DFT results

Within r2SCAN+rVV10, BaCuTeF in P4/nmm is found to have a heat of formation of -2.16 eV atom⁻¹.
K3NaSn3Se8 in P4/nbm was studied in optB88-vdW, where its heat of formation equals -0.81 eV atom⁻¹.
2H-molybdenum(IV) selenide in P63/mmc was studied in revPBE (remark: it relaxed far from the starting structure), where its heat of formation equals -0.64 eV atom⁻¹. As measured, it has a formation enthalpy of -234.4 kJ/mol (298 K, fluorine combustion calorimetry).
Within r2SCAN0, Ba4Au3Ge20 in Pm-3n is found to have a heat of formation of -0.36 eV atom⁻¹.
Within revPBE, orthorhombic bismuth tungsten oxide in Pca21 is found to have a heat of formation of -1.56 eV atom⁻¹. As measured, it has a formation enthalpy of -1441 kJ/mol (oxide-melt solution calorimetry).
Within HSEsol, marcasite-type iron diselenide is found to have a heat of formation of -0.34 eV atom⁻¹. When it is measured, the formation enthalpy is -108.7 kJ/mol, or -0.37553 eV/atom (298 K).
Within r2SCAN, C15 LaRh2 in Fd-3m is found to have a heat of formation of -0.73 eV atom⁻¹.
Within revPBE+D3, Zn2Mo3O8 in P63mc is found to have a heat of formation of -1.67 eV atom⁻¹.